Computed values

Compound  Space group  Case  Method  Remark  Atomic volume [Å³ per atom]  experiment
fluorite CeO2  -  -  optB88-vdW+U  -  14  volume = 13.19 Å³/atom (295 K, diffraction)
cubic CoTa  Pm-3m  -  DFT (PBEsol)  not the ground state  14  -
monoclinic ordered InSe0.5S0.5  P2/m  superlattice period 1 + 1  DFT (r2SCAN)  -  26  -
YPtSiGe  C2/m  2 + 2 superlattice  PET-OMAD-S (machine-learned potential)  -  18  -
orthorhombic AlCrVNb  Ama2  -  DFT (r2SCAN)  -  14  -
NbSeS  P-3m1  2 + 2 superlattice  GFN1-xTB (tight binding)  -  16  -
Ti3Te  Cmcm  -  DFT (PBEsol)  -  18  -
tetragonal MgGeSbAs  P-4  superlattice period 2 + 2  DFT (r2SCAN)  -  28  -
monoclinic Sn2Ir2SeS  Pc  superlattice period 2 + 2  hybrid DFT (HSE06)  -  19  -
Mg2ZnAs2  P3m1  -  PET-OMat-S (machine-learned potential)  -  21  -
rhombohedral Zn2Sc3Y3N2  R-3m  superlattice period 1 + 1  DFT (PBEsol)  -  19  -
monoclinic CuTiAu4  C2/m  superlattice period 2 + 2  SevenNet-l3i5 (machine-learned potential)  -  17  -
orthorhombic SnAg3  Imm2  -  WC  -  18  SnAg3 (Pmmn): volume = 18.49 Å³/atom (diffraction)
hexagonal ordered Cu5Al0.5In0.5  P-62m  superlattice period 1 + 1  DFT (r2SCAN)  -  12  -
HfBiSb  P4/nmm  1 + 1 superlattice  vdW-DF  -  28  -
orthorhombic Al2Ti  Cmmm  -  DFT (r2SCAN)  -  16  volume = 16.09 Å³/atom (diffraction)
BaC2  C2/m  -  DFT (PBEsol)  -  22  -
BaN2  C2/c  -  PET-MAD-S 1.6 (machine-learned potential)  -  18  volume = 18.39 Å³/atom (295 K, diffraction)
Heusler MnCo2Si  -  -  DFT-LDA  -  10  volume = 11.09 Å³/atom (diffraction)
cubic GaPd  Pm-3m  -  rev-vdW-DF2  -  15  GaPd (P213): volume = 14.68 Å³/atom (295 K, diffraction)
YbPd2Pt  P4/mmm  -  DFT (r2SCAN)  doubtful: two programs disagree under PBEsol  16  -
orthorhombic Al3CuRh2Pt2  Pmmm  superlattice period 1 + 1  DFT (r2SCAN)  -  14  -
orthorhombic CoW  Pmma  -  DFT (PBEsol)  -  13  -
trigonal VSr2O3  P-3m1  -  DFT (PBEsol)  not the ground state  14  -
monoclinic CuLaBaSe3  P2_1/m  -  hybrid DFT (HSE06)  -  29  -
trigonal Ga2Cu2ZrHf  P-3m1  superlattice period 1 + 1  DFT (PBEsol)  -  16  -
monoclinic Ga2In2PN2Sb  C2  superlattice period 1 + 1  DFT (r2SCAN)  -  19  -
orthorhombic AgCuRh2Zr8  Pmma  superlattice period 2 + 2  DFT (r2SCAN)  -  20  -
orthorhombic Zn2CdSeTe2  C222  -  DFT (r2SCAN)  -  26  -
hexagonal InTi6Hf  P-6m2  -  PET-OMat-S (machine-learned potential)  -  19  -
MnAlB  C2/m  -  DFT (r2SCAN)  -  10  -
tetragonal In3AgSb2Se2  P-4m2  -  SOGGA  -  31  -